[r2SCAN+rVV10] Al2Si2O5(OH)4 (P1) (remark: without LO-TO splitting): highest phonon wavenumber at q = 0 (without LO–TO splitting) = 3814 cm⁻¹; vs measured: highest zone-centre phonon = 3684 cm⁻¹ (powder, Raman)